DFT-r2SCAN run on ScZr2PS4 (space group R-3m) finished: average volume per atom = 22 Å^3/atom
DFT-r2SCAN run on hematite (Fe2O3) finished: average volume per atom = 10 Å^3/atom [observed: volume = 10.06 Å³/atom (diffraction)]
r2SCAN+rVV10 run on La3BiTe3 (space group P213) finished: average volume per atom = 33 Å^3/atom
DFT-r2SCAN run on NaPt4Si4 (space group I422), no spin finished: average volume per atom = 18 Å^3/atom
DFT-r2SCAN run on Ti2GeC MAX phase (space group P63/mmc) finished: average volume per atom = 13 Å^3/atom
DFT-HSE06 run on LiZnAlSb2 (space group P-4m2) finished: average volume per atom = 24 Å^3/atom
DFT-r2SCAN run on Sc2Zr6Ga3C4Cl (space group P-6m2) finished: average volume per atom = 17 Å^3/atom
DFT-PBEsol run on Ti4Pt2C2N (space group P-3m1) finished: average volume per atom = 12 Å^3/atom
DFT-r2SCAN run on Nd12Al3Zr2N12 (space group P-3m1) finished: average volume per atom = 17 Å^3/atom
r2SCAN+rVV10 run on PbICl (space group P4/nmm) finished: average volume per atom = 30 Å^3/atom
r2SCAN+rVV10 run on BaMg2Bi2 (space group P-3m1) finished: average volume per atom = 34 Å^3/atom [observed: volume = 33.63 Å³/atom (diffraction)]
DFT-r2SCAN run on CuZn4S4Br (space group P213) finished: average volume per atom = 20 Å^3/atom